First-principles data

We ran SevenNet-0 (machine-learned potential) on CoNiAsP in P3m1 (superlattice period 1 + 1) and found that its mean atomic volume is 13.0 Å³/atom.

We ran GW (G0W0@PBE) on 1T-hafnium(IV) sulfide in P3̄m1 and found that its calculated band gap Eg is 1.64 eV. Measurements on it find a band gap of 1.99 eV (1T, CdI2-type, 300 K, optical absorption).

We ran r²SCAN+D3(BJ) on a sheet of SnZnTe₂ (180°-twisted bilayer, Te-on-Te stacking) and found that its interlayer binding energy Eb of the two sheets is 0.160 J/m^2.

We ran PET-OMAD-S (machine-learned potential) on Mg2SeS in P4/nmm (2 + 2 superlattice) and found that its mean atomic volume is 18.8 Å³/atom.